formula	symmetry	case	method	computed band gap [eV]	lab value
AsI3	R-3	-	GGA-PBEsol	1.95	band gap = 2.54 eV (single crystal, linear extrapolation to 0 K)
Ru2Al3(0 0 1) surface	I4/mmm	film 14.3 angstroms in thickness	LDA (VWN)	0.00	-
Zn3S2Se	Imm2	(010) surface, 11.6 Å film	HSE06@PBE	3.04	-
Ag2ZnSnO4	C2/m	-	PBE0@PBE	2.14	-
MgZnF4	Cmmm	-	HSE06@PBE	7.31	-
InGaSe2	R3m	2D slab, 4-layer	HSE06@PBE	1.12	-
thortveitite-type In2Si2O7	-	-	HSEsol	4.60	-
Al4PAs3	I-42m	-	GW (G₀W₀@PBE)	2.01	-
CoNiSi2(0 0 1) surface	P2_1	film 13.4 angstroms in thickness	GGA-PBE	0.00	-
Ga2AlAsSb2	-	(010) film, about 9 Å thick ({100} on the underlying tetragonal axes), with P for the outermost As	PW91	0.66	-
θ-Al2O3	C2/m	-	HSE06@PBE	6.29	band gap = 7.4 eV (θ)
MgZn2O3	P3m1	-	r²SCAN	1.77	MgZn2O3 (alloy, P63mc): band gap = 3.99 eV (film, optical transmission)